crystal; symmetry; theory; V/N [Å³ per atom]; measured
KNa4GeAs3; Pnma; r2SCAN+rVV10; 25.8; volume 26.69 Å³/atom (diffraction)
Y4IrCu3; Pmm2; r2SCAN meta-GGA; 21.5; -
NaYbAsS4; Ama2; r2SCAN meta-GGA; 22.7; -
Sr2Mg3Bi4; Cmce; r2SCAN+rVV10; 29.4; -